DFT results

We ran HSE06 hybrid DFT on TlAsO2 (Pbcm) and found that its calculated smallest valence-to-conduction band separation at the same k-point is 3.47 eV.
We ran the Hubbard-I limit (on PBEsol, with multiplets scaled to measurement) on LiSm2Rh2 (Immm, No. 71) and found that its unoccupied 4f level position (EF = 0) is 1.33 eV and its lanthanide valence in the Hubbard-I approximation is 3.
When the (210) surface of CaPdSb (Pnma) is calculated with r2SCAN+rVV10, the surface energy σ is 0.99 J/m2.
When Ba2HgTeO6 (C2/m, No. 12) is calculated with r2SCAN meta-GGA, the density ρ is 7.57 g/cm^3, the formation energy with respect to competing phases is -11 meV atom⁻¹ and the cohesion energy is 4.32 eV atom⁻¹.
When a (010)-oriented Y3Ni2Zn9 surface (Immm, No. 71) (treated as non-magnetic) is calculated with r2SCAN meta-GGA, the surface energy σ is 1.29 J/m2.
When Li7Nb12O24 (P-1) is calculated with PBEsol+DMFT at 600 K, paramagnetic, the DMFT mass enhancement 1/Z is 1.15, the DMFT Sommerfeld coefficient per mole of formula units is 38.7 mJ/(mol K²), the instantaneous local moment (DFT+DMFT) is 1.52 μ_B, the long-lived local magnetic moment (DMFT) is 0.16 μ_B and the DMFT-calculated electronic gap of the paramagnet is 0.0 eV.
We ran the RPA on the bulk modulus (on r2SCAN's orbitals) on NbAu (Cmme) and found that its RPA bulk modulus is 181 GPa.
When RhCu3H (Imma, No. 74) is calculated with r2SCAN meta-GGA, the volume per atom is 10.3 Å3/atom.
We ran HSE06 hybrid DFT on Dy3GaS6 (Cmc21, No. 36) (remark: 4f levels left out) and found that its calculated Eg is 2.99 eV. In the lab, Dy3GaS6 (Cmc21) shows a band gap of 2.8 eV (powder, optical absorption edge).
When a (01-11)-oriented Sr4Ni3O9 surface (P321, No. 150) is calculated with r2SCAN meta-GGA (remark: may be polar), the surface energy σ is 1.19 J/m2.
When Be2PN3 (Cmc21, No. 36) is calculated with r2SCAN meta-GGA, the density ρ is 3.23 g/cm^3, the formation energy with respect to competing phases is -164 meV atom⁻¹ and the cohesion energy is 5.39 eV atom⁻¹.
We ran r2SCAN meta-GGA on a (110)-oriented TaRe surface (Pm-3m, No. 221) and found that its electron work function is 4.81 eV.
When a (114)-oriented CaSc2F8 surface (I-42m, No. 121) is calculated with r2SCAN meta-GGA, the surface energy σ is 0.60 J/m2.
When Al5Sb3Te3 (Pmm2, No. 25) is calculated with r2SCAN+rVV10, the net magnetization is 0.00 Bohr magnetons per atom.
When α-Zr2N2S is calculated with r2SCAN meta-GGA, the shear modulus G is 85 GPa and the E-modulus is 218 GPa.
We ran r2SCAN meta-GGA on Co4Ga3Ge (R3, No. 146) and found that its density ρ is 8.83 g/cm^3, its formation energy with respect to competing phases is 49 meV atom⁻¹, its cohesion energy is 4.01 eV atom⁻¹ and its DOS(EF) is 0.77 per eV per atom.